Computed values

Experimentally, PrB6 (Pm-3m) has a volume of 10.00 Å³/atom (diffraction).
Q: What does MS2 give for PrB₆ [Pm3̄m]?
A: The cell volume per atom is 10 Å^3/atom.